Calculated properties

Formula  Space group  Case  Functional  Remark  Result  experimental value
ordered KO₃Br₀.₅Cl₀.₅  No. 160  +3.6% uniaxial strain along [1-100]  DFT (LDA)  -  electron effective mass 0.99 m_e  -
2H-WSSe  P63mc  -  PBE+D3(BJ)  -  lattice constant a 3.216 Å; lattice constant c 12.44 Å; density 8.794 g/cm³; mean distance to the nearest neighbour 2.452 Å  -
TiO2  Fd-3m  +2.4% biaxial strain in the (001) plane  PBE+U  -  energy relative to the unstrained cell 4.966 meV/atom; mean in-plane stress, positive in tension 1.308 GPa  -
rock-salt HoBi  -  +1.5% shear strain between [110] and [001]  DFT-PBE  -  magnetic moment 1.87 μB/atom  -
ordered Cd₀.₅Hg₀.₅S₀.₅Se₀.₅  No. 25  +1.2% biaxial strain in the (001) plane  DFT-HSE06  -  calculated band gap 0.86 eV  -
ordered PbS₀.₅Se₀.₅  No. 129  -  GW (G₀W₀@PBE)  -  calculated band gap 0.57 eV  PbS0.5Se0.5 (alloy, Fm-3m): band gap 0.33 eV (300 K)
Fe₈PtNi₃  No. 164  +1.5% uniaxial strain along [0001]  DFT-PBEsol  -  magnetic moment 1.91 μB/atom  -
BaCr2As2  I4/mmm  -  optB88-vdW  -  magnetic moment 0.00 μB/atom  -
YAgTe₂  No. 113  -1% uniaxial strain along [110]  DFT-PBEsol  -  calculated smallest direct gap 0.813 eV  -
TaNb₅N₆  No. 8  +1.5% biaxial strain in the (001) plane  DFT-PBE  -  density of states within about 0.4 eV of the Fermi level 0.207 states/eV per atom; energy relative to the unstrained cell 8.885 meV/atom; mean in-plane stress, positive in tension 9.058 GPa  -
Hf₂VN₃  No. 164  -2.4% biaxial strain in the (11-20) plane  DFT-r2SCAN  -  density of states within about 0.4 eV of the Fermi level 0.400 states/eV per atom; energy relative to the unstrained cell 15.43 meV/atom; mean in-plane stress, positive in tension -11.37 GPa  -
WMo2VO8  Pmm2  -  rev-vdW-DF2  -  density 6.823 g/cm³; mean distance to the nearest neighbour 2.009 Å; lattice constant a 2.810 Å; lattice constant b 9.887 Å; lattice constant c 4.859 Å; mean distance from the O site to its 3 nearest neighbours 2.015 Å  -
Mg₂Sn  No. 225  on the lattice of Mg2Pb  DFT-PBEsol  -  density of states within about 0.2 eV of the Fermi level 0.101 states/eV per atom  -
Ir₇Ni  No. 12  -  PET-OMat-S (machine-learned potential)  -  formation energy 0.02 eV/atom  -
LuNi₂B₂C  No. 139  +1.5% uniaxial strain along [110]  DFT (LDA)  -  density of states within about 0.2 eV of the Fermi level 0.482 states/eV per atom  -
BiSbSeTe2  Cm  -  DFT-r2SCAN  doubtful: it includes the strain energy of another functional's geometry  formation energy -0.22 eV/atom  -
ordered YIn₀.₅Ga₀.₅O₃  No. 146  on the lattice of Sc2InGaO6  DFT-PBE  -  calculated band gap 3.52 eV  -
Sn₂ZrGeS₄Se₄  No. 5  -  DFT-r2SCAN  doubtful  hole mass (harmonic mean over directions) 1.464 m_e  -
HfTaNb2N4  P4/mmm  -  DFT-PBEsol  -  volume 10.7 Å³/atom  -
InAl3As4  P2/m  at 7.5 GPa  DFT-r2SCAN  -  volume 18.1 Å³/atom  -
Sn2GeSiO8  C2/m  -  SevenNet-0 (machine-learned potential)  -  shear modulus (Hill average) 107.9 GPa; Young's modulus (Hill average) 277.5 GPa; Poisson's ratio (Hill average) 0.286; longitudinal speed of sound in a polycrystal 7.719 km/s; transverse speed of sound in a polycrystal 4.228 km/s; elastic Debye temperature 637.2 K  -
ordered Sc₀.₅In₀.₅N  No. 166  -  DFT-HSE06  -  calculated band gap 2.16 eV  -
Ti₃VC₂N₂  No. 160  -1.5% biaxial strain in the (0001) plane  DFT-PBEsol  -  lattice constant a 2.936 Å; lattice constant c 29.41 Å; density 5.593 g/cm³; mean distance to the nearest neighbour 2.080 Å; shortest distance from Ti to its first shell of neighbours 2.071 Å; longest distance from Ti to its first shell of neighbours 2.120 Å  -
Li2TaNbO6  R-3  -  DFT-PBEsol  -  hole mass (harmonic mean over directions) 1.706 m_e  -